Simulation summary

| compound | space group | case | method | remark | result | expt. |
|---|---|---|---|---|---|---|
| monoclinic Zr$_6$NbGeO$_{16}$ | C2 | - | GGA-PBE | - | mass per unit volume 5.888 g/cm3; average distance from each atom to its closest neighbor 1.991 Å; a-axis length 11.77 Å; lattice constant b 5.089 Å; c-axis lattice parameter 10.17 Å; β (conventional cell) 116.2 ° | - |
| rhombohedral ZnTlGaO$_4$ | R3m | P = 1.5 GPa | WC | - | volume per atom 12.3 Å³/atom | - |
| Mo2Se3Te | P3m1 | +0.8% biaxial strain in the (0001) plane | PBEsol0 | - | calculated direct gap E$_g$,dir 2.184 eV | Mo2Se3Te (alloy, P63/mmc): optical gap = 1.42 eV (1 layer, photoluminescence peak) |
| tetragonal Si$_2$GeC | P$\bar{4}$m2 | +0.8% [110] uniaxial strain | GGA-PBEsol | - | a-axis length 3.432 Å; c-axis lattice parameter 5.112 Å; mass per unit volume 3.883 g/cm3; average distance from each atom to its closest neighbor 2.066 Å; shortest Ge–neighbor distance in the first coordination shell 2.325 Å; maximum first-shell bond length around germanium 2.325 Å | - |
| ZrNi6Si6 | P6/mmm | - | TPSS | doubtful: it includes the strain energy of another functional's geometry | ΔE$_f$ -0.62 eV per atom | - |
| SnGe4SeTe4 | Cm | - | AM05 | - | calculated energy gap 0.28 eV | - |
| GeSb$_2$Se$_4$ | - | sheet | LDA | doubtful | valence band maximum below the vacuum level 4.89 eV | - |
| orthorhombic FeNi$_7$ | Cmmm | -1.2% [001] uniaxial strain | GGA-PBEsol | - | volume per atom 10.4 Å³/atom | - |
| t-Se | - | ε$_{biax}$ = -0.8% in the (10$\bar{1}$0) plane | PET-OMat-S+D3(BJ) (machine-learned potential) | without LO-TO splitting | ω$_{max}$(Γ) 209 1/cm | unstrained Se (trigonal, P3121): highest zone-centre phonon = 233 cm⁻¹ (vibrational spectroscopy) |
| δ-HAlO$_2$ | Pmn2$_1$ | P = 10 GPa | PET-OMAD-S (machine-learned potential) | doubtful | volume per atom 6.7 Å³/atom | HAlO2 (Pmn21) at ambient pressure: volume = 7.05 Å³/atom (diffraction) |
| RuIr3Si8 | Cmmm | - | PET-OMat-S (machine-learned potential) | - | Voigt–Reuss–Hill shear modulus 46.51 GPa; Young's modulus (Voigt–Reuss–Hill average) 128.6 GPa | - |
| monoclinic LiNbO$_3$ | C2/m | ε$_{biax}$ = +1% in the (001) plane | GGA-PBEsol | - | hole effective mass (harmonic mean over directions) 1.492 mₑ; strain energy 1.365 meV per atom; half-trace of the in-plane stress tensor (compression negative) 2.399 GPa | - |
| orthorhombic ZrTi$_2$MoSi$_8$ | C222 | -1.2% [001] uniaxial strain | SevenNet-0 (machine-learned potential) | - | volume per atom 14.6 Å³/atom | - |
| orthorhombic BiSb$_3$Se$_2$Te$_4$ | Imm2 | P = 0.5 GPa | r²SCAN | - | maximum first-shell bond length around selenium 3.183 Å; volumetric strain -1.327 % | - |
| Sn$_2$VSe$_6$ | - | sheet, +3% in-plane biaxial strain | GGA-PBEsol | - | density of states within about 0.2 eV of the Fermi energy 0.522 states/eV per atom; electron spin polarization in an energy window around E$_F$ 52.78 %; maximum spin magnetic moment on a single atom 0.911 μ_B | - |
| rhombohedral MgInAlO$_4$ | R3m | -2.4% [0001] uniaxial strain | GGA-PBEsol | - | a-axis length 3.310 Å; c-axis lattice parameter 24.57 Å; mass per unit volume 4.919 g/cm3; average distance from each atom to its closest neighbor 1.930 Å; shortest O–neighbor distance in the first coordination shell 1.829 Å; maximum first-shell bond length around oxygen 2.171 Å | - |
| monoclinic ordered PtNiSi$_{0.5}$Ge$_{1.5}$ | Pm | +2.4% [010] uniaxial strain | GGA-PBE | - | volume per atom 15.1 Å³/atom | - |
| rhombohedral Au$_2$In$_3$Sb | R3m | ε$_{biax}$ = -1.5% in the (0001) plane | GGA-PBEsol | - | density of states within about 0.2 eV of the Fermi energy 0.374 states/eV per atom; half-trace of the in-plane stress tensor (compression negative) -1.012 GPa | - |
| simple cubic Bi | - | - | PET-OMat-S (machine-learned potential) | - | Voigt–Reuss–Hill shear modulus 18.05 GPa; Young's modulus (Voigt–Reuss–Hill average) 47.68 GPa; single-crystal elastic constant C11 96.80 GPa; single-crystal elastic constant C12 18.22 GPa; single-crystal elastic constant C44 10.07 GPa; Poisson's ratio ν$_H$ in the Hill approximation 0.321 | Bi (R-3m): Young's modulus = 31.716 GPa (polycrystal), Poisson's ratio = 0.33 (isotropic); Bi (rhombohedral, R-3m): shear modulus = 12.5 GPa |
| monoclinic ordered CdS$_{0.5}$Se$_{0.5}$ | Pm | -1.5% [100] uniaxial strain | PET-MAD-S 1.6 (machine-learned potential) | - | volume per atom 26.9 Å³/atom | - |
| rutile TiO$_2$ | - | P = 3 GPa | TASK | - | hole effective mass (harmonic mean over directions) 2.639 mₑ | TiO2 (anatase, I41/amd) at ambient pressure: hole mass = 0.8 m_e (298 K) |
| Li3Sb | P4/mmm | - | GGA-PBEsol | - | frequency of the lowest Γ-point optical mode (negative values denote imaginary frequencies) 209.2 1/cm | - |
| Cs6Cr2O5 | Cm | +1% uniaxial strain along [100] | GGA-PBE | - | maximum spin magnetic moment on a single atom 1.951 μ_B; strain energy 0.088 meV per atom; uniaxial stress σ (positive in tension) 0.184 GPa | - |
| cubic TaMnNiAl | F$\bar{4}$3m | - | GGA-PBE | without LO-TO splitting | ω$_{max}$(Γ) 307 1/cm | - |
| orthorhombic SrBi$_2$ | Cmcm | - | PET-OMat-S (machine-learned potential) | - | frequency of the lowest Γ-point optical mode (negative values denote imaginary frequencies) -40.89 1/cm | - |
| CoAgAl | P3m1 | - | GGA-PBE | - | density of states within about 0.2 eV of the Fermi energy 0.747 states/eV per atom; average Fermi velocity 3.134 10⁵ m/s; electron spin polarization in an energy window around E$_F$ -47.47 %; maximum spin magnetic moment on a single atom 1.170 μ_B | - |
| wurtzite ZnO | P6$_3$mc | -1.5% [11$\bar{2}$0] uniaxial strain | HSE06@PBE | - | calculated direct gap E$_g$,dir 2.551 eV | unstrained ZnO (P63mc): band gap = 3.2 eV (bulk) |
| hexagonal LaIr$_3$GeSi | P6/mmm | ε$_{biax}$ = -1.5% in the (0001) plane | GGA-PBEsol | - | a-axis length 5.519 Å; c-axis lattice parameter 7.579 Å; mass per unit volume 13.56 g/cm3; average distance from each atom to its closest neighbor 2.570 Å; shortest La–neighbor distance in the first coordination shell 3.186 Å; maximum first-shell bond length around lanthanum 3.790 Å | - |
| monoclinic GaAl$_2$N$_3$ | Cm | Cm-type order, 39% pairs of dissimilar atoms | HSE06@PBE | - | calculated energy gap 4.61 eV | GaAl2N3 (alloy, P63mc): band gap = 4.87 eV (film, optical transmittance and reflectance) |
| VN | P63/mmc | - | CHGNet 0.3.0 (machine-learned potential) | - | total energy with respect to the WC structure type 2.57 meV per atom | - |
| orthorhombic W$_2$MoO$_9$ | Cmmm | -1.6% [001] uniaxial strain | PET-MAD-S 1.6 (machine-learned potential) | - | volume per atom 14.7 Å³/atom | - |
| tetragonal Cs$_2$PbSnI$_6$ | P4/mmm | - | GGA-PBE | - | electron band mass 0.15 mₑ | - |